crystal, symmetry, system, measured, theory, remark, result
CaCrF6, R-3, "neutral fluorine vacancy defect, 32-atom cell", -, DFT (PBEsol), -, mean density of states in a window of roughly ±0.4 eV centred on EF 0.503 states/eV per atom; spin polarization near EF 100 %; total magnetic moment per cell 9 μ_B; maximum site-projected spin moment 2.066 μ_B
Ba2CaRuO6 (110), Fm-3m, 8.8 Å film, -, DFT (r2SCAN), not the ground state, magnetic moment 0.2 μB per atom
Zr2ZnC, -, "slab model of the (001) surface, about 9 Å thick (on the ordered crystal's own axes), with Li for the outermost Zn", -, SG4, -, mean density of states in a window of roughly ±0.2 eV centred on EF 0.834 states/eV per atom
YMnPdSi2, -, "(100) film, about 8 Å thick, with Re for the outermost Mn", -, DFT-LDA, -, mean density of states in a window of roughly ±0.2 eV centred on EF 0.730 states/eV per atom; spin polarization near EF -26.75 %; maximum site-projected spin moment 0.635 μ_B
Co2PdNi6, C2/m, "(001) surface, 14.2 Å film", -, DFT (PBEsol), -, mean density of states in a window of roughly ±0.2 eV centred on EF 1.369 states/eV per atom; spin polarization near EF -76.45 %; maximum site-projected spin moment 1.850 μ_B
PtNi3Si5, P3m1, -, -, r²SCAN-L, -, mean density of states in a window of roughly ±0.4 eV centred on EF 0.297 states/eV per atom
MgZn7S7Se, P3m1, "neutral Zn vacancy (site 2 of 7), 48-atom cell", -, DFT (r2SCAN), -, mean outward NN displacement Δr around the defect -0.033 Å; maximum host-atom displacement 0.196 Å
VNi2Ga, Fm-3m, -, volume = 12.23 Å³/atom (diffraction), PET-OMat-S (machine-learned potential), -, atomic volume 12 A^3/atom
PtAu4Ag, Cmc21, "neutral Ag vacancy, 36-atom cell", -, r²SCAN+SOC, -, mean density of states in a window of roughly ±0.4 eV centred on EF 0.368 states/eV per atom
SnPtGe (110), F-43m, 8.8 Å film, -, optB88-vdW, -, surface formation energy 0.7 J/m^2
CuZnBi (110), F-43m, 6.6 Å film, -, DFT (r2SCAN), -, work function Φ 4.4 eV
NpSi3, P4/mmm, "hafnium incorporated on the neptunium sublattice, 1 in 8", -, HISS, -, mean density of states in a window of roughly ±0.4 eV centred on EF 0.352 states/eV per atom; spin polarization near EF 5.01 %; maximum site-projected spin moment 3.252 μ_B
LaLu7Si8O28, P1, -, -, DFT (PBEsol), -, formation energy from the elements -3.3 eV atom⁻¹
PdAu4In, -, "slab model of the (100) surface, about 9 Å thick (on the ordered crystal's own axes), with Ni for the outermost Au", -, MGGAC, doubtful, mean density of states in a window of roughly ±0.2 eV centred on EF 0.647 states/eV per atom
Hf6Al2N (111), Fm-3m, 15.0 Å film, -, hybrid DFT (HSE06), -, mean density of states in a window of roughly ±0.2 eV centred on EF 0.587 states/eV per atom
Nb2RuAl3, P63/mmc, -, -, DFT (r2SCAN), -, mass per unit volume 6.589 g/cm³; average nearest-neighbor distance 2.622 Å; unit cell dimension a 5.177 Å; cell length c 7.989 Å; mean Ru–neighbor distance (6 nearest neighbors) 2.505 Å